{"compound": "MgV2O6 (magnesium metavanadate)", "space_group": "I4/mmm, No. 139", "lab value": "MgV2O6 (monoclinic brannerite-type, C2/m): highest zone-centre phonon 922 cm⁻¹ (powder, 300 K, Raman)", "method": "PBEsol, harmonic", "lowest optical phonon at Γ (negative if imaginary) by PBEsol [cm⁻¹]": 2, "highest phonon at Γ without the LO shift by PBEsol [cm⁻¹]": 1025, "lowest phonon among the waves that double the cell (negative if imaginary) by PBEsol [cm⁻¹]": -6, "top of the phonon spectrum by PBEsol [cm⁻¹]": 1036}